formula; space group; system; theory; remark; result; experiment
Al2ZnSiN4; I-42m, #121; -; evGW0@PBEsol; -; calculated smallest direct gap 4.921 eV; -
Ca3Se2Te; P-3m1, #164; -; DD-RSH-CAM; -; calculated smallest direct gap 3.609 eV; -
LaCoH6; R-3m; -1% biaxial strain in the (0001) plane; PET-OMat-S (machine-learned potential); -; volume 8.3 Å³/atom; -
Al2AgAsSe2; I-4m2, #119; -; optB88-vdW; -; "elastic constant C33 83.60 GPa; elastic constant C44 19.42 GPa; Poisson's ratio (Hill average) 0.339; longitudinal speed of sound in a polycrystal 4.384 km/s; transverse speed of sound in a polycrystal 2.165 km/s; elastic Debye temperature 247.8 K"; -
ordered Al0.75In0.25As; P-43m, #215; -; r2SCAN; -; static permittivity 11.2; -
GaLaOTe2; Pca21, #29; -; HSE06; -; energy of formation -1.73 eV/atom; -
La4AlGa3; Cm; -1% biaxial strain in the (001) plane; HSE06; -; volume 28.4 Å³/atom; -
SrPdF6; Fm-3m; -; r2SCAN+D3(BJ); doubtful; mean electron mass 1.74 m_e; -
Hf4Zr4SiGe3; I4mm, #107; -; LDA; -; energy of formation -0.71 eV/atom; -
CsHS; P21/m, #11; on the lattice of CsHSe; HSE06+BSE; -; "binding energy of the lowest direct exciton 1.231 eV; energy of the lowest bright exciton 2.814 eV; refractive index at 589 nm with excitons 1.891"; -
NbYO4; F-43m, #216; -; HSE06; -; volume 31.7 Å³/atom; NbYO4 (C2/c): volume 12.22 Å³/atom (diffraction)
Al2CO; I-42d, #122; -2% uniaxial strain along [100]; HSE06; -; calculated smallest direct gap 3.177 eV; -